Simulation summary

| crystal | space group | system | method | remark | result | expt. |
|---|---|---|---|---|---|---|
| In4Cu4BiSb3 | P-43m | - | MACE-MPA-0 (machine-learned potential) | - | volume 23.7 Å³ per atom | - |
| Pb2MgN6C6O6 | R-3 | - | DFT-PBEsol | doubtful: the cell isn't fully relaxed | bulk modulus 70 GPa | - |
| AgAlSeTe | Cc | - | rev-vdW-DF2 | - | CBM effective mass 0.11 m_e | - |
| NaLiCdO2 | C2/m | biaxially strained by +1.5% in the (001) plane | evGW0@r2SCAN | - | calculated band gap 2.72 eV | - |
| InYAl4 | P-3m1 | - | SCAN | - | mean density of states in a window of roughly ±0.4 eV centred on EF 0.467 states/eV per atom | - |
| open-framework Si (Si24) | - | - | SevenNet-0 (machine-learned potential) | - | volume 22.0 Å³ per atom | Si (Fd-3m): volume 20.02 Å³/atom (diffraction) |
| Sr2CuAg | P4/mmm | - | DFT-HSE06 | - | volume 29.9 Å³ per atom | - |
| Na3VH6 | R-3 | fixed Na3CrH6 cell | DFT-HSE06 | doubtful: the run may have ended in a false, metastable or unconverged electronic or spin state; without LO-TO splitting | top zone-centre optical mode 1708 cm⁻¹ | - |
| NaHg2GaTe4 | I-42m | - | DFT-HSE06 | - | volume 34.9 Å³ per atom | - |
| HfWSe2Te2 | P3m1 | fixed VWSe2Te2 cell | r2SCAN+rVV10 | - | lowest q = 0 optical phonon frequency ν_opt (minus sign if imaginary) 23.28 cm⁻¹ | - |
| TaIrCoAl | R3m | biaxially strained by -2% in the (110) plane | DFT-r2SCAN | - | magnetization M 0.00 μ_B/atom | - |
| Hf3Te2 | I4/mmm | +0.75% biaxial strain in the (001) plane | DFT-r2SCAN | - | mean density of states in a window of roughly ±0.2 eV centred on EF 0.455 states/eV per atom | - |
| Sr2AgAl | P4/mmm | - | MS2 | - | enthalpy of formation -0.12 eV per atom | - |
| CsErS2 | R-3m | +1.2% biaxial strain in the (0001) plane | DFT-PBEsol | - | maximum site-projected spin moment 2.775 μ_B; strain-induced change in total energy 1.962 meV/atom; mean biaxial stress (tension positive) 0.936 GPa | - |
| SrMgBr2 | R-3m | - | r2SCAN+D3(BJ) | - | calculated lowest direct bandgap 1.159 eV | - |
| PtTe3 | P4/mmm | - | MS-PBEl | - | enthalpy of formation 0.06 eV per atom | - |
| NiCuIn | F-43m | fixed NiAuIn cell | WC | - | magnetization M 0.00 μ_B/atom | - |
| Sc3ZnIn2 | P4/mmm | - | DFT-r2SCAN | - | mean density of states in a window of roughly ±0.4 eV centred on EF 0.614 states/eV per atom; frequency of the highest optical mode at Γ in the computed cell 255.4 cm⁻¹ | - |
| Rb2CaMgF6 | Fm-3m | pressurized to 4.5 GPa | DFT-PBEsol | - | lowest q = 0 optical phonon frequency ν_opt (minus sign if imaginary) 63.51 cm⁻¹ | - |
| TiCrRu5Ir | Amm2 | pressurized to 4 GPa | DFT-r2SCAN | without LO-TO splitting | top zone-centre optical mode 249 cm⁻¹ | - |
| Ag2Zn3 | P-3m1 | - | DFT-HSE06 | - | lowest q = 0 optical phonon frequency ν_opt (minus sign if imaginary) 51.60 cm⁻¹ | - |
| CaPtBr6 | R-3 | - | DFT-HSE06 | - | calculated band gap 2.43 eV | - |
| In2Se5S | P1 | uniaxial [001] strain of +2% | r2SCAN+D3(BJ) | - | lowest q = 0 optical phonon frequency ν_opt (minus sign if imaginary) 36.27 cm⁻¹ | - |
| CaRu2P2 | I4/mmm | - | PBEsol+SOC | - | mean density of states in a window of roughly ±0.2 eV centred on EF 0.280 states/eV per atom | - |